DFT results

NbTa3O6 in P-1, -1.2% uniaxial strain along [100]; DFT (PBEsol); theoretical electronic band gap 0.39 eV
CoFeTi2Sb2 in R3m; BEEF-vdW; E_form -0.44 eV atom⁻¹
C6HI2N3O6 in C2, at 1.5 GPa; rVV10; theoretical direct band gap 1.586 eV
BaCaPb in Pnma, -1.5% biaxial strain in the (100) plane, other dimensions held; HSE06 hybrid DFT; theoretical electronic band gap 0.64 eV
ZnCd3SeTe3 in P3m1; mBJ; optical absorption threshold at 10 per micron 3.016 eV; reflectance at 589 nm 21.78 %; RI at 589 nm 2.745; optical constant k at λ = 589 nm 0.108; RI at 193 nm 1.708; optical constant k at λ = 193 nm 2.091
TiScGeN in P-3m1; DFT-LDA; density of states within about 0.2 eV of the Fermi energy 0.537 states/eV per atom
Sb3S2 in I4/mmm; DFT-LDA; density of states within about 0.2 eV of the Fermi energy 0.531 states/eV per atom
carbon diselenide (CSe2) in Cmce; rVV10; volume 27.5 Å^3/atom
PrRbSe2 in R-3m; HSE06 hybrid DFT; net spin moment 0.50 μB/atom
CoMg5S6 in C2/m; optB88-vdW; net spin moment 0.24 μB/atom
Al2Co8TiW in P3m1; PBEsol+SOC; theoretical electronic band gap 0.00 eV
Zr3NbGa2C2 in P-3m1, P-3m1 order with 0% unlike pairs; MACE-MPA-0 (machine-learned potential); E_form -0.70 eV atom⁻¹
Ni6PtPd in P-6m2, spins ferromagnetic; PBEsol+SOC; net spin moment 0.57 μB/atom
Sn3GeS4Se4 in P2/m; PET-MAD-S 1.6+D3(BJ) (machine-learned potential) (remark: without LO-TO splitting); ω_max(Γ) 334 cm-1
V3Ta3N10 in Amm2; LAK; volume 12.1 Å^3/atom
WNbAgO6 in P-421m; HSE06 hybrid DFT; crystal density 6.873 g/cm^3; mean nearest-neighbour distance 1.908 Å; unit-cell parameter a 4.722 Å; lattice constant c 10.42 Å; ⟨d⟩ from the Ag site to its 6 NNs 2.569 Å
AlNb2C MAX phase in P63/mmc; SevenNet-0 (machine-learned potential); volume 14.8 Å^3/atom
pyrochlore indium digermanate, +1.5% biaxial strain in the (111) plane, other dimensions held; r2SCAN meta-GGA; elastic strain energy 6.261 meV atom⁻¹; average in-plane stress (σxx + σyy)/2 (tensile > 0) 6.797 GPa
Ni5Cu4Sn2Sb in P3m1; DFT (PBEsol); E_form -0.02 eV atom⁻¹
BiSnIn2Au in P3m1, -1.5% biaxial strain in the (0001) plane; r2SCAN meta-GGA; out-of-plane strain ε⊥ for the (0001) orientation 1.976 %
MnCo2Fe9 in P4/mmm; DFT (PBEsol); net spin moment 2.04 μB/atom
C6Cl2N2S4 in P21/c, at 6 GPa; rVV10; volume 13.7 Å^3/atom; vs experiment: C6Cl2N2S4 (P21/c) at ambient pressure: volume = 16.90 Å³/atom (293 K, diffraction)
Cd3MgSe4 in R3m; PET-MAD-S 1.6 (machine-learned potential); volume 28.2 Å^3/atom
C3NH5Cl, two-dimensional crystal; mBEEF; electron effective mass 6.20 mₑ
InAu2Sb in P21/m, P21/m order with 60% unlike pairs; r2SCAN meta-GGA (remark: doubtful); ΔE vs. Pm order 5.064 meV atom⁻¹
Au5CdP in P4/mmm; OFR2; theoretical electronic band gap 0.00 eV
Cu8Ag in R-3; PET-OMat-S (machine-learned potential); volume 12.5 Å^3/atom
Bi2S3 in P31c, +1.6% biaxial strain in the (0001) plane; DFT (PBEsol); volume 25.5 Å^3/atom; vs experiment: unstrained Bi2S3 (Pnma): volume = 24.91 Å³/atom (diffraction)
In5PBi4 in I-4, at 3 GPa; HSE06 hybrid DFT; theoretical electronic band gap 0.00 eV
GaBN2 in P-4m2, +2% uniaxial strain along [110], other dimensions held; HSE06 hybrid DFT; mean nearest-neighbour distance 1.715 Å; minimum first-shell coordination distance d_min of N 1.653 Å; maximum first-shell N–neighbour separation r_max 1.653 Å
Hg4Cd2Se3Te3 in P3m1; HSE06 hybrid DFT; volume 32.3 Å^3/atom
RbLi3Ta4O12 in Im-3; DFT (PBEsol); Voigt–Reuss–Hill shear modulus 113.3 GPa; Young's modulus E in the Hill approximation 264.9 GPa; C11 352.9 GPa; C12 23.32 GPa; C44 87.85 GPa